Ba3 O9 Sn1 Ti2 [Cmmm, orthorhombic], +1.2% uniaxial strain along [100]
functional: r²SCAN+D3(BJ)-ATM
remark: doubtful
hole effective mass mh* harmonically averaged over directions: 1.247 m0

Ga4 Na9 [Cmcm, orthorhombic], +1% biaxial strain in the (001) plane
functional: r²SCAN
longest center-to-vertex distance in the Ga coordination polyhedron: 2.469 angstrom
out-of-plane strain ε⊥ for the (001) orientation: -0.151 %

CdZnSSe [R3m], -1% biaxial strain in the (0001) plane
functional: GGA-PBEsol
theoretical min. direct gap: 0.530 eV
experiment: Cd0.5Zn0.5S0.5Se0.5 (wurtzite, P63mc): band gap 2.43 eV (film, 300 K, optical transmission)

N1 Nb4 [Pm-3m, cubic]
functional: SevenNet-0 (machine-learned potential)
bulk modulus K: 184 GPa

Mg4SSe2Te [Amm2]
functional: LDA
E_form: -1.18 eV/atom

Cu1 O2 Zn1 [P3m1, trigonal]
functional: revPBE
average DOS within approximately ±0.4 eV of the Fermi level: 0.697 states/eV per atom

CoBC [P-6m2], at 1.5 GPa
functional: WC
average DOS within approximately ±0.2 eV of the Fermi level: 1.026 states/eV per atom
mean Fermi velocity ⟨vF⟩: 1.927 10⁵ m/s
spin polarization near the Fermi level: -86.00 %
maximum site-projected spin moment: 1.540 μ_B

N6 Nb5 Zr1 [R32, rhombohedral]
functional: r²SCAN
cell parameter a: 5.200 angstrom
lattice parameter c: 16.70 angstrom
theoretical density: 8.149 g/cc
mean nearest-neighbor separation: 2.200 angstrom
minimum first-shell coordination distance d_min of Nb: 2.187 angstrom
longest center-to-vertex distance in the Nb coordination polyhedron: 2.230 angstrom

Nb1 Se4 W1 [P-6m2, hexagonal], -2.4% biaxial strain in the (0001) plane
functional: GGA-PBEsol
theoretical bandgap: 0.00 eV

TiTaNb2Co8 [P3m1]
functional: GGA-PBEsol
cell parameter a: 4.689 angstrom
lattice parameter c: 7.611 angstrom
theoretical density: 10.15 g/cc
mean nearest-neighbor separation: 2.456 angstrom

Ga2 Se1 Te1, ultrathin sheet, +1% uniaxial strain in its plane, at right angles to a shortest lattice vector
functional: r²SCAN
minimum optical phonon frequency ω_min at the Γ point (imaginary modes negative): 45.87 cm-1

PtCu [Cmmm]
functional: r²SCAN
remark: doubtful
average DOS within approximately ±0.2 eV of the Fermi level: 0.420 states/eV per atom

B3 In1 N4 [Pmm2, orthorhombic]
functional: PBE+D3(BJ)
remark: without LO-TO splitting
ω_max(Γ): 1570 cm-1

O2 Pb1 Sn1 [P4mm, tetragonal]
functional: PBE+D3(BJ)
mean atomic volume: 18.7 Å^3/atom

As4 Br1 Cl1 I2 Se4, ultrathin sheet, +1.5% uniaxial strain along a shortest lattice vector
functional: HSEsol
remark: doubtful: the k-points may have missed a band edge, or a crossing of bands
theoretical bandgap: 1.84 eV

Nb1 Se4 Zr1 [P-3m1, trigonal]
functional: PBE+D3(BJ)
mean atomic volume: 22.3 Å^3/atom

Ag1 In1 O1 S1 [P3m1, trigonal], at 1 GPa
functional: PET-OMat-S (machine-learned potential)
mean atomic volume: 19.9 Å^3/atom

2H-WSSe [P6₃mc, hexagonal]
functional: LDA
mean atomic volume: 18.2 Å^3/atom

Ca2NF [P-3m1]
functional: GGA-PBEsol
minimum optical phonon frequency ω_min at the Γ point (imaginary modes negative): -47.52 cm-1

cadmoselite (cadmium selenide)
functional: r²SCAN+D4
E_form: -0.74 eV/atom
experiment: formation enthalpy -136.1 kJ/mol (298 K)

O8 Ti1 Zr3 [Amm2, orthorhombic]
functional: r²SCAN
remark: doubtful
hole effective mass mh* harmonically averaged over directions: 1.697 m0

Br1 Cl1 Cs2 [P4mm, tetragonal]
functional: PET-OMAD-S (machine-learned potential)
C44: 7.86 GPa

F8 Sb1 Ta1 [C2/m, monoclinic]
functional: GGA-PBE
remark: doubtful
hole effective mass mh* harmonically averaged over directions: 0.738 m0

Bi8 Te9 [R-3m, rhombohedral], +1.5% biaxial strain in the (0001) plane
functional: PBE+D3(BJ)
mean atomic volume: 34.1 Å^3/atom
experiment: unstrained Bi8 Te9 (R-3m): volume 34.02 Å³/atom (diffraction)